Task: estimate the PBE result for In$_{2}$Ga$_{2}$SeTe$_{3}$ in Fmm2, No. 42 (+1.5% uniaxial strain along [010]).
Answer: volume per atom 31 Å³ per atom

Q: What does revTPSS give for Li$_{2}$ClF in P4/mmm, No. 123?
A: The volume per atom is 13 Å³ per atom.

Task: estimate the GFN1-xTB (tight binding) result for indium(III) arsenide (+2.4% biaxial strain in the (111) plane).
Answer: volume per atom 29 Å³ per atom
Experiment gives unstrained InAs (F-43m) a volume of 27.79 Å³/atom (diffraction).

Task: estimate the LDA result for TiMo in Cmmm, No. 65 (at 4 GPa).
Answer: volume per atom 15 Å³ per atom